DFT results

DFT-PBEsol predicts that intermetallic VIrAl2 [P4/mmm, no. 123] has a resistivity times mean free path, ρλ (mean over directions) of 9.981 10⁻¹⁶ Ω m², a resistivity times mean free path, ρλ (in the basal plane) of 7.938 10⁻¹⁶ Ω m², a resistivity times mean free path, ρλ (along c) of 20.57 10⁻¹⁶ Ω m², a Poisson's ratio (Hill average) of 0.329, a longitudinal speed of sound in a polycrystal of 5.725 km/s and a transverse speed of sound in a polycrystal of 2.888 km/s.
PET-OMat-S (machine-learned potential) gives intermetallic Ta3MoCo2 [Fmm2, no. 42] a volume of 15.2 Å³ per atom.
PBEsol+D3(BJ) gives AlB4N5 [I-4m2, no. 119] (+2% uniaxial strain along [110]) a computed band gap of 3.08 eV.
r2SCAN+rVV10 predicts that MnCdZnO3 [P-3m1] (on the lattice of MgCdZnO3) has a density of states within about 0.4 eV of the Fermi level of 0.222 states/eV per atom, a spin polarisation near the Fermi level of 97.77 % and a largest spin moment on one atom of 4.347 μB.
HSE06+D3(BJ) predicts that Sn2GeS3Se3 [P3m1, no. 156] has a lowest optical phonon at the zone centre (negative if imaginary) of 24.91 cm⁻¹.
In the lab, unstrained NbAs (I41md) shows a band gap of 0 eV (a metal, no gap). DFT (r2SCAN) gives the niobium arsenide NbAs [I41md, no. 109] (+2% biaxial strain in the (110) plane, other dimensions held) a computed band gap of 0.00 eV.
rigid-ion Morse (force field) predicts that the barium magnesium oxide Ba2MgO3 [P-3m1, no. 164] has a volume of 16.3 Å³ per atom.
DFT (r2SCAN) gives ordered Ga0.5Al0.5N [Pmc21, no. 26] (-3% biaxial strain in the (001) plane) an energy relative to the unstrained cell of 30.98 meV/atom and a mean in-plane stress, positive in tension of -15.69 GPa.
hybrid DFT (HSE06) predicts that the titanium gallium boride TiGaB [P-6m2, no. 187] (+1% biaxial strain in the (0001) plane) has a computed band gap of 0.00 eV.
hybrid DFT (HSE06) gives intermetallic Ca2Ni3Au [R-3m, no. 166] a density of states within about 0.2 eV of the Fermi level of 0.514 states/eV per atom, a shear modulus (Hill average) of 40.38 GPa, a Young's modulus (Hill average) of 105.8 GPa, an elastic constant C11 of 148.8 GPa, an elastic constant C12 of 58.86 GPa and an elastic constant C13 of 66.79 GPa.
DFT-PBEsol gives the barium ruthenium arsenide BaRuAs [P4/nmm, no. 129] (on the lattice of BaRuP) (remark: without LO-TO splitting) a highest zone-center phonon of 281 cm⁻¹.
r2SCAN0+SOC predicts that PbPtWO6 [P312] has a computed band gap of 3.57 eV.